Task: estimate the HSE06 result for CaPbY4O8 in No. 216.
Answer: computed band gap 4.21 eV

Q: What does LDA+U give for CsCrAs2S7 in C2 (remark: not the ground state)?
A: The magnetic moment is 0.27 μB/atom.

Task: estimate the PBEsol result for CdO in No. 186 (pressurized to 16 GPa).
Answer: volume 13.4 Å³/atom
Measurements on CdO (Fm-3m) at ambient pressure find a volume of 12.94 Å³/atom (diffraction).

Q: What does r²SCAN give for In2Si2O7 in No. 12 (pressurized to 3 GPa) (remark: doubtful)?
A: The hole mass (harmonic mean over directions) is 2.217 m_e.

Q: What does r²SCAN give for Bi2SbS2 in C2/m?
A: The computed band gap is 0.45 eV.

Task: estimate the PET-OMat-S (machine-learned potential) result for MgTl2Se4 in No. 111.
Answer: elastic constant C44 18.13 GPa, Poisson's ratio (Hill average) 0.278, longitudinal speed of sound in a polycrystal 2.646 km/s, transverse speed of sound in a polycrystal 1.468 km/s and elastic Debye temperature 155.3 K

Task: estimate the r²SCAN result for SrCu2GeSb2 in No. 164 ((0001) biaxial strain, ε = -1%).
Answer: density of states within about 0.2 eV of the Fermi level 0.094 states/eV per atom, energy relative to the unstrained cell 1.448 meV/atom and mean in-plane stress, positive in tension -1.028 GPa

Task: estimate the DD-r²SCANH result for Na3AuTe2 in No. 214 (+3.6% strain applied along the [111] axis).
Answer: computed band gap 3.52 eV